With PET-MAD-S 1.6 (machine-learned potential), we obtain for C13H11Br2N2Sb (#8) (pressurized to 8 GPa) an atomic volume of 9.3 Å³ per atom. In experiments on C13H11Br2N2Sb (Cm) at ambient pressure, the volume is 12.23 Å³/atom (120 K, diffraction).
Calculations on Y2MnNi4As3 (#115) (in the unit cell of Y2MnNi4P3) with DFT-HSE06 yield a computed bandgap of 0.00 eV.
Calculations on Co4AsP3S4 (#8) with evGW0@r2SCAN (remark: doubtful) yield a computed bandgap of 1.19 eV.
With DFT-PBEsol, we obtain for Pb2Mg2SSe3 (#99) (-1.5% isotropic strain within the (110) plane) an atomic volume of 23.4 Å³ per atom.
With BEEF-vdW, we obtain for Pt5Ni4Co (#123) a magnetic moment of 0.62 Bohr magnetons per atom.
Calculations on VIr4Pd3 (#139) (in the unit cell of VIr4Ni3) with PET-OMat-S (machine-learned potential) yield a c44 of 274.9 GPa, a Poisson's ratio νH in the Hill approximation of 0.312, an isotropic aggregate VP of 6.289 km s⁻¹, an aggregate shear-wave velocity VS of 3.288 km s⁻¹ and a Debye temperature (elastic) of 465.9 K.
With DFT-PBEsol, we obtain for monoclinic Ba2BiTaO6 (-1.5% uniaxial strain parallel to [010]) an atomic volume of 15.4 Å³ per atom.
Calculations on TaNb3W2Mo6 (#71) (pressurized to 3 GPa) with DFT-r2SCAN yield an average DOS within approximately ±0.4 eV of the Fermi level of 0.484 states/eV per atom.
Calculations on PtNi2Ge4 (#166) (+1.2% isotropic strain within the (0001) plane) with DFT-PBEsol yield an average DOS within approximately ±0.2 eV of the Fermi level of 0.344 states/eV per atom, a strain energy of 3.458 meV atom⁻¹ and an average in-plane stress (tensile positive) of 3.118 GPa.
With DFT-r2SCAN, we obtain for Sr2Pt3CuSn4 (#115) a formation energy of -0.74 eV atom⁻¹.
Calculations on Rh2CoAl3 (#123) with DFT-PBEsol yield an a-axis lattice constant of 2.933 Å, a c of 8.743 Å, a density of 7.631 g/cm³ and an average nearest-neighbor distance of 2.518 Å.
Calculations on W2CrSe4Te2 (P3m1) (at 2 GPa) with GW (G₀W₀@r2SCAN) yield a computed bandgap of 0.79 eV.
With MACE-MPA-0 (machine-learned potential), we obtain for NbCu3 (#221) (remark: without LO-TO splitting) a highest optical phonon frequency at Γ of 174 1/cm.
Calculations on Kr (krypton) (#194) with DFT (LDA) yield an effective mass of electrons of 0.39 m₀. Measurements on Kr (solid, Fm-3m) find an electron mass of 0.5 m_e (from Wannier series of methyl iodide impurity, impurity absorption spectra).
Calculations on InBiV2O8 (#82) with DFT-PBEsol yield an atomic volume of 11.7 Å³ per atom.
With DFT-HSE06, we obtain for CrSCl (chromium sulfide chloride) (#156) (pressurized to 6 GPa) a magnetic moment of 1.00 Bohr magnetons per atom.
With DFT-r2SCAN, we obtain for CuHfF6 (R-3) an average DOS within approximately ±0.2 eV of the Fermi level of 0.549 states/eV per atom, a spin polarization near EF of -100 % and a largest atomic spin magnetic moment of 0.821 μ_B.
With SevenNet-l3i5+D3(BJ) (machine-learned potential), we obtain for Sn2SiGeO8 (#119) an atomic volume of 11.3 Å³ per atom.
Calculations on AuBiTe (#15) with r2SCAN+D3(BJ)-ATM yield an atomic volume of 28.7 Å³ per atom.
With DFT-r2SCAN, we obtain for Ru2TaVO8 (#44) (+2.4% isotropic strain within the (010) plane) (remark: doubtful) a strain energy of 19.83 meV atom⁻¹.
Calculations on Sn2GeSeTe2 (#156) (-2% isotropic strain within the (0001) plane) with DFT-PBEsol yield a strain energy of 5.658 meV atom⁻¹ and an average in-plane stress (tensile positive) of -1.618 GPa.
With SevenNet-0 (machine-learned potential), we obtain for Co8Fe4GaSi3 (Pm-3m) a Hill shear modulus of 43.13 GPa, a Hill-averaged Young's modulus of 121.0 GPa, a c11 of 226.7 GPa, a c12 of 197.5 GPa, a c44 of 85.58 GPa and a Poisson's ratio νH in the Hill approximation of 0.403.
With PBEsol+DMFT, we obtain for MnCoSi (P-62m) a max. long-lived d moment (PM state) of 2.574 μ_B and a largest unscreened (instantaneous) d-shell local moment of 2.959 μ_B.
With DFT (LDA), we obtain for AlInSi2S6 (#149) a formation energy of -0.80 eV atom⁻¹.